Mo₂KO₅ [Cmmm] / r2SCAN+U / net spin moment 0.0 μ_B/atom
BeGdB [P-6m2] / r2SCAN / mass density 6.75 g/cc / cohesive energy 4.86 eV per atom / density of states at the Fermi level 0.40 per eV per atom
BeCuAs [F-43m] / r2SCAN / net spin moment 0.0 μ_B/atom
NiPt5Cu [Amm2] / r2SCAN / mass density 18.30 g/cc / cohesive energy 5.37 eV per atom / density of states at the Fermi level 0.97 per eV per atom
ReVCl₆ [P312] / r2SCAN+U / mass density 3.77 g/cc / energy relative to competing phases 20 meV per atom
CsI₃ (cesium triiodide) [R-3m] / HSE06 / calculated direct gap Eg^dir 2.71 eV [measured: CsI3 (Pnma): band gap 1.79 eV (single crystal)]
NaInTe2 [I-42d] / r2SCAN+rVV10 / E_f -0.7 eV per atom
InIr3S6 [R3] / r2SCAN / G 69 GPa / modulus of elasticity 178 GPa
Y₄Ba₃O₉ [R32] / PBE / mass density 5.46 g/cc / energy relative to competing phases 16 meV per atom / cohesive energy 6.33 eV per atom
TlAuS2 [Cmcm], no spin / r2SCAN+rVV10 / mass density 6.87 g/cc / cohesive energy 3.22 eV per atom
Cs4KBr5 [Amm2] / r2SCAN+rVV10 / volume per atom 38 Å³/atom
LaReO4(SO4) [I-4m2] / r2SCAN / mass density 4.35 g/cc / energy relative to competing phases -4 meV per atom / cohesive energy 5.60 eV per atom
Rb2ThUO6 [Fm-3m] / r2SCAN / E_f -3.2 eV per atom
YbO (ytterbium monoxide) [Fm-3m], without spin polarization / PBE / mass density 11.23 g/cc / cohesive energy 5.24 eV per atom / density of states at the Fermi level 0.59 per eV per atom
YNiZn [P63/mmc] / r2SCAN / mass density 6.43 g/cc / cohesive energy 3.80 eV per atom / density of states at the Fermi level 0.626 per eV per atom
Ni₂ThSi [Cmcm] / r2SCAN / volume per atom 17 Å³/atom